DFT results

In2Al2PSb3 (space group Pmm2) by DFT (PBE) -> ΔH_f -0.2 eV/atom
Ga2O3 (space group Ia-3) by PET-OMat-S (machine-learned potential) -> mean atomic volume 10 Å³/atom; vs observed: Ga2O3 (C2/m): volume 10.44 Å³/atom (273 K, diffraction)
monoclinic C3Si5 (space group #8) by DFT (PBEsol) -> near-Fermi-level density of states (DOS, window half-width ≈ 0.2 eV) 0.226 states/eV per atom
beta-silicon nitride, relaxed from P63/m by r2SCAN meta-GGA -> calculated bandgap 5.0 eV; vs observed: Si3N4 (amorphous): band gap 5.0 eV (stoichiometric)
cubic Laves phase MgCu2, under an applied pressure of 15 GPa by SevenNet-l3i5 (machine-learned potential) -> lowest ω_opt(Γ) (< 0 if imaginary) 83.38 cm⁻¹
trigonal Al5BN6 (space group #156) by r2SCAN meta-GGA -> lattice constant a 3.032 angstrom, lattice constant c 14.62 angstrom, density 3.278 g/cm³, mean NN distance 1.801 angstrom, shortest N–neighbor distance in the first coordination shell 1.513 angstrom, maximum distance from N to its first-shell neighbors 1.902 angstrom
rhombohedral Sr2HgB2O6 (space group #166), (0001) plane strained biaxially by -2% by r2SCAN meta-GGA -> m_e* 0.38 m0
diarsenic trisulfide (As2S3), nanosheet by PBEsol+D3(BJ) -> EA 3.5 eV
hexagonal magnesium sulphide (MgS) (space group #186), (11-20) plane strained biaxially by -0.75% by DFT-LDA -> m_e* 0.24 m0
tetragonal YCo2Pb2 (space group #139) by DFT (PBEsol) -> mean atomic volume 20 Å³/atom
cubic perovskite SrNbO3 (space group #221) by PET-OMAD-S (machine-learned potential) -> lowest ω_opt(Γ) (< 0 if imaginary) 77.77 cm⁻¹
monoclinic MoMnN (space group #15) by DFT (PBE) -> density 8.222 g/cm³, mean NN distance 1.988 angstrom
tetragonal La7Fe2Zn (space group #127) by DFT (PBE) -> mean atomic volume 29 Å³/atom
demicheleite-(Cl) (bismuth sulfide chloride), (001) plane strained biaxially by +1% by DFT-LDA -> hole effective mass (harmonic mean over directions) 0.643 m0
hexagonal Gd2O3 (space group P-3m1), -1.5% uniaxial strain along [1-100] by DFT (PBEsol) -> lowest ω_opt(Γ) (< 0 if imaginary) 102.9 cm⁻¹
trigonal HfZrSe4 (space group #164) by DFT-LDA (remark: doubtful: the gap is so narrow that the bands may be crossed or inverted) -> calculated smallest valence-to-conduction band gap at the same k-point 0.890 eV
trigonal Ge3Si (space group #156), applied [0001]–[11-20] shear of +6.75% by GFN1-xTB (tight binding) -> lowest ω_opt(Γ) (< 0 if imaginary) 54.15 cm⁻¹
trigonal In2AlAsSb2 (space group #156), (0001) plane strained biaxially by -1.6% by DFT (PBEsol) -> strain energy 4.895 meV/atom, direction-averaged in-plane stress σ_ip (positive for tension) -1.632 GPa
trigonal Zn4S3Se (space group #156), under an applied pressure of 3 GPa by DFT (PBEsol) -> calculated smallest valence-to-conduction band gap at the same k-point 1.696 eV
rhombohedral CdHgSSe (space group #160), under biaxial strain of -4.5% in the (0001) plane, other dimensions fixed by HSE06 hybrid DFT -> calculated smallest valence-to-conduction band gap at the same k-point 0.903 eV
hexagonal PdPt5 (space group #187) by LDA (VWN) -> near-Fermi-level density of states (DOS, window half-width ≈ 0.2 eV) 1.929 states/eV per atom
tetragonal NdPd2Si2 (space group #139), (001) plane strained biaxially by +1.6% by DFT (PBEsol) -> lattice constant a 4.203 angstrom, lattice constant c 9.885 angstrom, density 7.859 g/cm³, mean NN distance 2.573 angstrom, shortest Nd–neighbor distance in the first coordination shell 3.199 angstrom, maximum distance from Nd to its first-shell neighbors 3.244 angstrom; vs observed: unstrained NdPd2Si2 (I4/mmm): a = 4.203, c = 9.891 Å (powder, diffraction)
HfSiS (space group P4/nmm) by DFT (PBEsol) -> calculated bandgap 0.0 eV; vs observed: band gap 0 eV (PbFCl-type tetragonal, metallic, no gap)
monoclinic TiReS2Se2 (space group #6), (001) plane strained biaxially by -1% by PBE+D3(BJ) -> maximum distance from Ti to its first-shell neighbors 2.559 angstrom, strain along the (001) plane normal 0.681 %